Calculated properties

compound, space group, case, method, remark, result, experimental value
CdMgO2, "R3m, rhombohedral", at p = 4 GPa, CAM-B3LYP, -, calculated smallest direct gap 5.267 eV, -
Li2SnO3, Cmmm, -1.2% uniaxial strain along [100], r²SCAN, -, lowest optical phonon at the zone centre (negative if imaginary) 230.5 cm⁻¹, -
MgBa2O3, "Immm, orthorhombic", -, LDA, doubtful, hole mass (harmonic mean over directions) 1.544 m_e, -
Zr3V2Zn, P4/mmm, on the lattice of Zr3Ti2Zn, PET-OMAD-S (machine-learned potential), without LO-TO splitting, highest zone-center phonon 226 cm⁻¹, -
Cu4AuHf, "F-43m, cubic", "biaxial ε_∥ = -1%, (001) plane", r²SCAN, -, calculated band gap 0.00 eV, -
InCsS2, "I-4m2, tetragonal", -, GGA-PBEsol, -, bulk modulus 35 GPa, -
Li2Pt3, "P-3m1, trigonal", -, PET-MAD-S 1.6 (machine-learned potential), -, formation energy -0.50 eV per atom, -
TiAl2MgO6, "R-3, rhombohedral", -, GGA-PBEsol, -, formation energy -2.97 eV per atom, -
GaPtSr, "P63/mmc, hexagonal", -, r²SCAN, -, resistivity from phonons at 300 K (in the basal plane) 16.86 μΩ cm; resistivity from phonons at 300 K (along c) 38.87 μΩ cm; electron-phonon coupling constant λ 0.535; electrons' mean free path at 300 K 6.234 nm, -
H6O2ICl, R3m, "-3% biaxial strain in the (0001) plane, other dimensions held", r2SCAN+D3(BJ), -, "energy relative to the unstrained cell 3.774 meV/atom; mean in-plane stress, positive in tension -1.563 GPa", -
VCu3, Fm-3m, -, HSE, -, elastic constant C13 147.9 GPa; elastic constant C33 179.7 GPa; elastic constant C44 117.2 GPa; Poisson's ratio (Hill average) 0.344, -
AgLiAu6, "Cmmm, orthorhombic", [010] axis strained uniaxially by +1.5%, MACE-MPA-0 (machine-learned potential), -, volume 17.7 Å³ per atom, -
GaPtRhMn, "F-43m, cubic", lattice fixed to that of MnRhPtAl, AM05, -, density of states within about 0.2 eV of the Fermi level 0.559 states/eV per atom; mean Fermi velocity 4.191 10⁵ m/s; spin polarisation near the Fermi level -17.18 %; largest spin moment on one atom 3.651 μB, -
Pd2Ta3, "I4/mmm, tetragonal", "biaxial ε_∥ = -2%, (001) plane", HSE, -, lowest optical phonon at the zone centre (negative if imaginary) 105.0 cm⁻¹, -
TlHg2CuTe4, "Cm, monoclinic", -, HISS, -, volume 32.8 Å³ per atom, -
Bi2Li2O2SSe, "P4mm, tetragonal", -, r2SCAN+D3(BJ), -, calculated band gap 1.74 eV, -
Hf3Se4Te2, C2/m, -, rVV10, -, density of states within about 0.2 eV of the Fermi level 0.110 states/eV per atom; shear modulus (Hill average) 20.14 GPa; Young's modulus (Hill average) 49.70 GPa; Poisson's ratio (Hill average) 0.234, -
zinc metasilicate, "Amm2, orthorhombic", -, GGA-PBEsol, -, volume 13.0 Å³ per atom, ZnSiO3 (C2/c): volume = 11.05 Å³/atom (diffraction)
ZrTeS4, "P2/m, monoclinic", -, HSE06+D3, without LO-TO splitting, highest zone-center phonon 328 cm⁻¹, -
Ca2HfS4, I4/mmm, -, r²SCAN, -, formation energy -1.95 eV per atom, -
MgGeP2O8, "C2/m, monoclinic", -, r2SCAN-L, -, calculated band gap 3.69 eV, -
Mg3CdO4, Cmmm, -, MACE-MPA-0 (machine-learned potential), -, bulk modulus 139 GPa, -
AlGaSbBi, I212121, -, HSE, -, electron effective mass 0.02 electron masses, -
KNaMg2Sn4O10F2, C2/m, -, GGA-PBEsol, -, elastic Debye temperature 277.4 K, -